Simulation summary

[vdW-DF-C09] cubic aluminum zinc oxide (Al₅ZnO₈) (space group F-43m, no. 216) (remark: doubtful: it includes the strain energy of another functional's geometry): formation energy per atom = -2.9 eV atom⁻¹
[r2SCAN+D3(BJ)] tetragonal F₄H₄NSc (space group I4/mcm, no. 140) (remark: doubtful): hole effective mass (harmonic mean over directions) = 1.635 mₑ
[PBE+D3(BJ)] Sn3ZnO4 (space group Fmm2): formation energy per atom = -1.2 eV atom⁻¹
[DFT (PBEsol)] InPO4 (space group I41/amd): computed E_g^dir = 3.103 eV
[DFT (PBEsol)] trigonal calcium titanium niobium selenide (Ca₂TiNbSe₆) (space group P-3m1, no. 164): formation energy per atom = -1.2 eV atom⁻¹
[DFT-LDA] CaTi2GeO6 (space group Fm-3m), at 9 GPa (remark: doubtful): hole effective mass (harmonic mean over directions) = 1.224 mₑ
[r2SCAN meta-GGA] β-beryllia, -1% (001) biaxial strain: computed energy gap = 8.2 eV [expt.: unstrained BeO (wurtzite, P63mc): band gap 10.6 eV]
[DFT (PBE)] trigonal Cd₃S₂Se (space group P3m1, no. 156), -3% (0001) biaxial strain: mean atomic volume = 26 Å^3/atom
[MACE-MPA-0+D3(BJ) (machine-learned potential)] cubic dicopper oxide (space group Pn-3m, no. 224), +0.75% uniaxial deformation along [001]: wavenumber of the lowest-lying optical phonon at the Brillouin zone centre (negative if imaginary) = 49.88 1/cm
[revPBE] cubic strontium hafnium lead oxide (Sr₂HfPbO₆) (space group Fm-3m, no. 225): mean atomic volume = 15 Å^3/atom
[PBE+D3(BJ)] α-beryllium dibromide: longest Br bond length in the first coordination shell = 2.189 Å
[DFT (PBE)] tetragonal Pb₅S₂Se₂Te (space group I4mm, no. 107), ordering with I4mm symmetry, 40% of pairs unlike: mean atomic volume = 31 Å^3/atom
[DFT (PBE)] monoclinic magnesium bismuth tin oxide (MgBi₂SnO₆) (space group Cm, no. 8): average Mg-site bond length (3 nearest neighbors) = 2.015 Å
[r2SCAN meta-GGA] cubic magnesium mercury indium sulfide (MgHgIn₄S₈) (space group F-43m, no. 216), +1.5% (110) biaxial strain: mean atomic volume = 23 Å^3/atom
[HSE06@PBE] AlSb (space group F-43m): computed E_g^dir = 2.136 eV [expt.: smallest direct gap 2.22 eV]
[PET-OMat-S (machine-learned potential)] monoclinic hafnium tungsten zirconium silicide (HfWZr₂Si₄) (space group Pm, no. 6): mean atomic volume = 17 Å^3/atom
[DFT (PBEsol)] orthorhombic GePbSSe (space group Pmc2₁, no. 26), -1% (010) biaxial strain (remark: doubtful): hole effective mass (harmonic mean over directions) = 0.398 mₑ
[WC] monoclinic hafnium titanium silicide (HfTi₃Si₄) (space group P2₁/m, no. 11): N(E) within ~0.4 eV of E_F = 0.401 states/eV per atom
[PET-OMat-S (machine-learned potential)] trigonal cobalt nickel germanide (Co₂NiGe₆) (space group P-3m1, no. 164): elastic modulus C44 = 40.45 GPa
[SevenNet-l3i5 (machine-learned potential)] AgSnF6 (space group P-1): mean atomic volume = 16 Å^3/atom [expt.: volume 14.73 Å³/atom (diffraction)]
[GW (G0W0@PBEsol)] cubic zinc(II) sulfide, +2% uniaxial deformation along [111], cell otherwise fixed: computed energy gap = 3.2 eV [expt.: unstrained ZnS (sphalerite, F-43m): band gap 3.6 eV (at Γ)]
[DFT (PBEsol)] tetragonal barium titanium tin oxide (Ba₂TiSnO₆) (space group P4/mmm, no. 123), +1.5% uniaxial deformation along [110]: E_strained − E_unstrained = 2.221 meV per atom, stress along the uniaxial loading direction (positive for tension) = 3.787 GPa
[DFT (PBE)] hcp Ir (space group P63/mmc): wavenumber of the lowest-lying optical phonon at the Brillouin zone centre (negative if imaginary) = 118.8 1/cm
[HSE06@PBE] GaAlN2 (space group Cm): computed energy gap = 4.2 eV
[DFT (PBEsol)] cubic N₈PbSi₅ (space group F-43m, no. 216): computed energy gap = 2.3 eV
[PET-OMAD-S (machine-learned potential)] w-boron nitride, +0.75% (0001) biaxial strain (remark: without LO-TO splitting): ω_max(Γ) = 1116 1/cm [expt.: unstrained BN (hexagonal layered (h-BN), P63/mmc): highest zone-centre phonon 1365 cm⁻¹ (powder, Raman spectroscopy)]
[vdW-DF-C09] α-CsPbI3 (space group Pm-3m): computed energy gap = 1.2 eV
[r2SCAN meta-GGA] D019 trititanium aluminide, strained +2.4% in shear between [0001] and [1-100]: mean distance to the closest neighbouring atom = 2.805 Å, distance from titanium to the closest atom in its first coordination shell = 2.804 Å, longest Ti bond length in the first coordination shell = 2.944 Å
[DFT (PBE)] tetragonal BrClRb₂ (space group P4/mmm, no. 123), +3% biaxial strain in (001), no Poisson relaxation (remark: without LO-TO splitting): ω_max(Γ) = 113 1/cm
[DFT (PBE)] hexagonal gadolinium copper antimonide (GdCuSb) (space group P6₃/mmc, no. 194): calculated density = 8.342 g/cm^3, mean distance to the closest neighbouring atom = 2.775 Å, length of lattice vector a = 4.389 Å, lattice constant c = 8.174 Å, average Sb-site bond length (3 nearest neighbors) = 2.534 Å
[PET-OMat-S+D3(BJ) (machine-learned potential)] monoclinic As₃Ga₃InSb (space group Cm, no. 8) (remark: without LO-TO splitting): ω_max(Γ) = 255 1/cm
[r2SCAN meta-GGA] monoclinic silver nickel fluoride (AgNi₂F₇) (space group C2/c, no. 15): total magnetic moment per atom = 0.2 μ_B/atom